Li5US5 (C2/m, No. 12)
functional: HSE
calculated direct band gap: 2.64 eV
calculated Eg (with SOC): 2.25 eV

Y2BiSbTe2 (P4/nmm, No. 129)
functional: r²SCAN+rVV10
ρ_calc: 7.35 g/cm3
energy above the lowest-energy combination of other phases: 9 meV per atom
crystal binding energy relative to isolated atoms: 4.43 eV atom⁻¹
DOS at EF: 0.18 per eV per atom

Cu2Ta4O11 (C2/c, No. 15), spin polarization neglected
functional: r²SCAN+U
formation energy per atom: -2.7 eV atom⁻¹

(001) BiSc5Se4 surface (Immm, No. 71)
functional: r²SCAN
surface energy σ: 0.6 J m⁻²

(001) Hf3C surface (Immm, No. 71)
functional: r²SCAN+rVV10
work function Φ: 3.3 eV

ordered K0.5Li0.5LuO2 (P-3m1, No. 164)
functional: HSE
formation energy per atom: -2.9 eV atom⁻¹

ordered In0.5Ga0.5Se0.5S0.5 (P6_3mc, No. 186)
functional: r²SCAN
calculated Kane energy at the minimum direct band gap: 3.03 eV

ordered LuI2.5Cl0.5 (C2, No. 5)
functional: r²SCAN
formation energy per atom: -1.7 eV atom⁻¹

Lu2Sn4O7 (P2_1, No. 4)
functional: r²SCAN
ρ_calc: 6.97 g/cm3
energy above the lowest-energy combination of other phases: 54 meV per atom
crystal binding energy relative to isolated atoms: 5.51 eV atom⁻¹

delta1-MoN
functional: r²SCAN
G-modulus: 182 GPa
tensile modulus: 468 GPa
observed: MoN (P63mc): shear modulus = 190 GPa (ultrasonic sound velocities)

Ti2GaB2 (P-6m2)
functional: r²SCAN
B0: 169 GPa

IrPdPt (P4/nmm)
functional: r²SCAN+rVV10
photon-energy span of the hyperbolic band: 0.00 eV
C* value in CIELAB colour space: 3
L*: 90
CIELAB red–green component: 1
b*: 3
smallest eigenvalue of the plasma frequency tensor: 5.64 eV